DFT results

Al2GaP2Sb (P3m1, trigonal) by MS2 -> theoretical smallest valence-to-conduction band gap at the same k-point 0.482 eV
GaMg2Tl (F-43m, cubic) by PBEsol+D3(BJ)-ATM -> ΔEf 0.03 eV per atom
B2 AlNi (Pm-3m, cubic), uniaxially strained by +1.2% along [001] by GGA-PBEsol -> mass density 6.049 g/cm^3, average distance from each atom to its closest neighbor 2.481 angstrom, d_min(Al–first shell) 2.481 angstrom, longest center-to-vertex distance in the Al coordination polyhedron 2.481 angstrom, avg. transverse strain εT -0.418 % [measured: unstrained AlNi (Pm-3m): density 5.9 g/cm³ (298 K)]
Ba2Ca2Cu3HgO8 (P4/mmm, tetragonal), -0.75% biaxial strain parallel to (100) by GGA-PBEsol -> lattice parameter c 15.84 angstrom, mass density 6.227 g/cm^3, average distance from each atom to its closest neighbor 2.093 angstrom, d_min(Ba–first shell) 2.705 angstrom, longest center-to-vertex distance in the Ba coordination polyhedron 2.861 angstrom, perpendicular strain ε⊥ along the (100) normal 0.483 % [measured: unstrained Ba2Ca2Cu3HgO8 (tetragonal, P4/mmm): a = 3.853, c = 15.818 Å (unspecified oxygen excess)]
IrO4Ti (Pmmm, orthorhombic) by GGA-PBE -> cell volume per atom 10.9 Å³/atom
Cu5Ni2 (C2/m, monoclinic), -3% biaxial strain parallel to (001) by WC -> mean density of states in a window of roughly ±0.2 eV centred on EF 0.591 states/eV per atom
CMo2N3Ti2 (Pmm2, orthorhombic) by GGA-PBE -> ΔEf -0.83 eV per atom
Co2FeMn (P2/m, monoclinic), -1.2% biaxial strain parallel to (010) by MEAM (force field) -> energy difference ΔE with respect to the unstrained lattice 3.546 meV/atom, mean biaxial stress (tension positive) -4.260 GPa
Br3I5Mg4, 2D sheet, under an in-plane biaxial strain of +3% by HSE06@PBE -> theoretical bandgap energy 4.73 eV
Bi5Hf3La (P-62m, hexagonal), at p = 4.5 GPa by PET-OMat-S (machine-learned potential) -> cell volume per atom 36.6 Å³/atom
Mn2Sb2Te5 (P-3m1, trigonal), uniaxial ε_[11-20] = +1.5%, ε⊥ = 0 by PBE+D3(BJ) -> mean density of states in a window of roughly ±0.2 eV centred on EF 0.257 states/eV per atom, spin polarisation near the Fermi level 12.07 %, maximum site-projected spin moment 4.152 μB, energy difference ΔE with respect to the unstrained lattice 1.138 meV/atom, uniaxial stress σ (positive in tension) 1.020 GPa
CoRh (R-3m, rhombohedral), -1.5% biaxial strain parallel to (0001) by CHGNet 0.3.0 (machine-learned potential) -> cell volume per atom 12.6 Å³/atom
Ni3Ag4 (I4/mmm) by MACE-MPA-0 (machine-learned potential) (remark: without LO-TO splitting) -> highest optical phonon frequency at Γ 213 cm-1
AlCuGa (F-43m, cubic) by SevenNet-l3i5 (machine-learned potential) -> K0 90 GPa
CaInNH2 (P-6m2), at 1 GPa by rev-vdW-DF2 -> cell volume per atom 18.8 Å³/atom
Si4TiZr (Amm2, orthorhombic) by PET-OMat-S (machine-learned potential) -> ΔEf -0.59 eV per atom
FePt (Pm-3m, cubic) by SevenNet-l3i5 (machine-learned potential) (remark: not the ground state) -> ΔEf -0.17 eV per atom [measured: FePt (P4/mmm): formation enthalpy -0.238 eV per atom (give or take 0.02)]
Au by MACE-MPA-0 (machine-learned potential) -> K0 135 GPa [measured: bulk modulus 166 GPa (fcc)]
rock-salt SnAs (Fm-3m) by LDA (remark: without LO-TO splitting) -> highest optical phonon frequency at Γ 95 cm-1
Sr2TiSnO6 (P4mm), +1.5% biaxial strain in the (001) plane by rigid-ion Morse (force field) (remark: doubtful) -> energy difference ΔE with respect to the unstrained lattice 5.103 meV/atom, mean biaxial stress (tension positive) 4.145 GPa
As2GaO8Sc (P-4, tetragonal) by GGA-PBEsol -> minimum optical phonon frequency ω_min at the Γ point (imaginary modes negative) 24.49 cm-1
S6TiZr, 2D sheet, under an in-plane biaxial strain of +3% by LAK (remark: doubtful) -> E_vac − E_VBM 6.26 eV
GaSe, 2D sheet, uniaxially strained by +1.5% along a shortest lattice vector by GLLB-SC -> average electron effective mass 0.17 m_0
Pb2TiRuO6 (P4/mmm) by MACE-MPA-0 (machine-learned potential) -> Voigt–Reuss–Hill shear modulus 66.85 GPa, Hill Young's modulus EH 178.2 GPa, single-crystal elastic constant C11 263.9 GPa, single-crystal elastic constant C12 131.1 GPa, single-crystal elastic constant C13 134.4 GPa, single-crystal elastic constant C33 267.1 GPa
HfO6Pb2Ti (P4/mmm, tetragonal) by GGA-PBE -> K0 167 GPa
HfO4Sn (P-4m2, tetragonal) by MACE-MPA-0 (machine-learned potential) -> cell volume per atom 11.5 Å³/atom
Al3InN4 (P3m1, trigonal), at p = 8 GPa by r2SCAN+D3(BJ)-ATM -> cell volume per atom 11.1 Å³/atom
F6LuSc (P2/m, monoclinic) by GGA-PBE (remark: without LO-TO splitting) -> highest optical phonon frequency at Γ 492 cm-1
CrN3VW (P3m1, trigonal) by LDA -> mean density of states in a window of roughly ±0.2 eV centred on EF 0.635 states/eV per atom
CNb (Fm-3m, cubic), lattice fixed to that of ZrC by revPBE -> Fermi-level density of states 0.439 states/eV per atom, average vF 7.129 10⁵ m/s
Sn3Zr3N8 (Imm2) by MACE-MPA-0 (machine-learned potential) -> ΔEf -0.57 eV per atom
HfO8TiZr2 (C222, orthorhombic), C222 ordering, 100% unlike pairs by PBE0 -> theoretical bandgap energy 5.31 eV